First-principles data

Task: estimate the SevenNet-l3i5 (machine-learned potential) result for In2Sc2La2O in No. 139.
Answer: ΔE_f -1.20 eV per atom

Q: What does HSE06+D3(BJ) give for W3TaS7Te in No. 156 (remark: doubtful: it includes the strain energy of another functional's geometry)?
A: The ΔE_f is -0.90 eV per atom.

Task: estimate the r2SCAN result for SnLa4SiGe4 in No. 83.
Answer: ΔE_f -0.78 eV per atom

Q: What does optB86b-vdW give for Ru5Ta4 in No. 139 (remark: doubtful: it includes the strain energy of another functional's geometry)?
A: The ΔE_f is -0.24 eV per atom.

Q: What does LAK give for Cd5S2SeTe2 in No. 107?
A: The ΔE_f is -0.57 eV per atom.

Task: estimate the PET-OMat-S (machine-learned potential) result for SnNiCu2 in No. 160.
Answer: ΔE_f -0.01 eV per atom
As measured, SnNiCu2 (alloy, Fm-3m) has a formation enthalpy of -56.39 kJ/mol (298 K, tin solution drop calorimetry).

Q: What does r²SCAN+rVV10 give for Ni2Nb in No. 139?
A: The ΔE_f is -0.23 eV per atom.

Q: What does N12 give for PdPt4FeAs in No. 123 (remark: doubtful: it includes the strain energy of another functional's geometry)?
A: The ΔE_f is -0.21 eV per atom.

Task: estimate the MACE-MPA-0 (machine-learned potential) result for Ir8FeCo in Cmmm.
Answer: ΔE_f -0.01 eV per atom

Q: What does LAK give for Al6WNb in No. 65 (remark: doubtful: it includes the strain energy of another functional's geometry)?
A: The ΔE_f is -0.32 eV per atom.

Q: What does SevenNet-l3i5 (machine-learned potential) give for CrTiNb2N4 in No. 74?
A: The ΔE_f is -0.91 eV per atom.

Q: What does TM give for hexagonal TiB2?
A: The ΔE_f is -1.14 eV per atom.
Measurements on it find a formation enthalpy of -323.8 kJ/mol (298 K).

Q: What does rev-vdW-DF2 give for Ag2SrTe2 in No. 139?
A: The ΔE_f is -0.67 eV per atom.

Q: What does PET-MAD-S 1.6 (machine-learned potential) give for Pt2SnHfSe8 in No. 10 (remark: doubtful: it includes the strain energy of another functional's geometry)?
A: The ΔE_f is -0.66 eV per atom.

Task: estimate the SCAN result for AlCoMn2 in No. 216 (remark: doubtful: it includes the strain energy of another functional's geometry).
Answer: ΔE_f -0.20 eV per atom

Q: What does MACE-MPA-0 (machine-learned potential) give for ZnLi2SiO4 in No. 12?
A: The ΔE_f is -2.21 eV per atom.